compound  space group  system  theory  volume [Å³/atom]  experimental value
CuAl7  Pmmm  -  HSE06  15.7  -
L12 Pt3Pb  Pm-3m  -  EAM (force field)  18.8  volume 16.71 Å³/atom (diffraction)
NaAgGa2Te4  I-4  -0.75% biaxial strain in the (001) plane  HSE06  32.5  -
full-Heusler Co2FeAl  -  (001) in-plane biaxial strain of -1%  HSE06  11.4  -
CaAgP  P6_3/mmc  -  r2SCAN  20.9  CaAgP (P-62m): volume 19.93 Å³/atom (diffraction)
KAgTe  P6_3/mmc  -  SevenNet-l3i5 (machine-learned potential)  33.2  -
MgCu4In  F-43m  -  rMS-RPBEl  14.4  -
YAgS2  P2/m  -  PET-OMAD-S (machine-learned potential)  22.4  -
Ti2SbS  R3m  -  HSE06  17.4  -
Ti2AgCuAl2  P-6m2  -  MACE-MPA-0 (machine-learned potential)  15.7  -
GaAlNAs  P3m1  -  r2SCAN  16.5  -
ordered Fr2KI0.5Br2.5  Cm  -  PBEsol  45.7  -
ZrAl2Si  I4/mmm  -  LDA  16.1  -
TlAsF6  R-3  +3% biaxial strain in the (11-20) plane  BEEF-vdW  18.0  -
TiNiIrAl  F-43m  at 8 gigapascals  SevenNet-l3i5 (machine-learned potential)  13.3  -
Ca2Pt5AuAl4  Cmmm  +0.75% uniaxial strain along [001]  r2SCAN  17.9  -
RbC  P-62m  -  LDA  24.6  -
HgTe  F-43m  -  r2SCAN+D4  35.1  volume 33.50 Å³/atom (diffraction)
PdNiAuIn  P-1  -  HSE06  15.6  -
ordered Mg0.75Cd0.25O  P3m1  -  vdW-DF3-opt1  12.9  -
PbSiO4  P222_1  -  PBEsol  18.0  -
TiInSb  P4/nmm  -  PET-OMat-S (machine-learned potential)  22.2  -
KIrS2  P-3m1  -  WC  20.0  -
AgCu6Si  P-6m2  -  PET-MAD-S 1.6 (machine-learned potential)  12.3  -